Ta₂V₃Al (P6₃/mmc) / r²SCAN / theoretical bandgap 0.00 eV
double perovskite K₂LiInF₆ / HSE06 / theoretical bandgap 7.81 eV
Li₃NbO₄ (lithium orthoniobate) (Pmn2₁) / r²SCAN / theoretical bandgap 5.79 eV
hexagonal pentatantalum trisilicide / GGA-PBE / theoretical bandgap 0.00 eV; vs expt.: band gap 0 eV (hexagonal, metallic, no gap)
Cs3FeCl5 (Cmcm) / r²SCAN+U+rVV10 / theoretical bandgap 3.29 eV
CuCd2AlTe4 (I-4) / r²SCAN / theoretical bandgap 1.21 eV
Sn₂OF₅ (C2/m) / HSE06 / theoretical bandgap 3.27 eV
TlPF₆ (thallium hexafluorophosphate) (Pa-3) / evGW0 / theoretical bandgap 10.78 eV
RbAuS₂ (P4/mbm) / HSE06 / theoretical bandgap 2.14 eV
Sr₂BiO₂(AsO₄) (Cmc2₁) / HSE06 / theoretical bandgap 4.28 eV
Gd₂S₃ (gadolinium sesquisulfide) (P4₂/nmc) / GGA-PBE / theoretical bandgap 0.63 eV; vs expt.: Gd2S3 (phase not stated): band gap 2.55 eV
CeCo₅P₃ (Cmcm) / GGA-PBE / theoretical bandgap 0.00 eV
Ag₂VO₄ (P-1) / HSE06 / theoretical bandgap 0.47 eV
LiCuBr₂ (R-3m) / HSE06+D3 / theoretical bandgap 4.11 eV
Cu₂ZnTiSe₄ (I-42m) / HSE06 / theoretical bandgap 1.39 eV
cotunnite-type calcium chloride (Pnma) / r²SCAN+rVV10 / theoretical bandgap 5.59 eV; vs expt.: CaCl2 (Pnnm): band gap 10.5 eV (single crystal, XPS and quantum yield)
HfNi₃H₄ (Pmc2₁) / r²SCAN / theoretical bandgap 0.00 eV
PbLaO2Cl (Cmcm) / HSE06 / theoretical bandgap 4.03 eV
La2MgO4 (Cmce) / HSE06 / theoretical bandgap 4.67 eV
ordered CuAs₀.₅P₁.₅ (P-1) / r²SCAN / theoretical bandgap 0.80 eV
HfNb₄Be₂P (I4/mcm) / r²SCAN / theoretical bandgap 0.00 eV
Rb₂Al₂Sb₂O₇ (P-3m1) / r²SCAN / theoretical bandgap 3.96 eV
BaErCuS3 (Cmcm) / HSE06 (remark: 4f levels left out) / theoretical bandgap 2.00 eV
Ni₇Cr₂O₁₀ (C2/m) / r²SCAN+U / theoretical bandgap 2.77 eV
KF (potassium fluoride) (Pm-3m) / HSE06 / theoretical bandgap 8.58 eV; vs expt.: KF (rocksalt, Fm-3m): band gap 10.7 eV
cubic perovskite rubidium calcium fluoride / HSE06 / theoretical bandgap 8.57 eV; vs expt.: band gap 10.9 eV
Hf3RhIr2Bi3 (P3m1) / HSE06 / theoretical bandgap 0.36 eV
LaLuO2F2 (C2/c) / HSE06 / theoretical bandgap 6.26 eV
CeNiZn (P-62m) / r²SCAN / theoretical bandgap 0.00 eV
Mn₂Be₄As₂Te₃ (I-4m2) / r²SCAN / theoretical bandgap 0.38 eV
Hf₃Co₂In₄ (P-6) / r²SCAN / theoretical bandgap 0.00 eV
BaCu₄SnSe₄ (Amm2) / HSE06 / theoretical bandgap 1.14 eV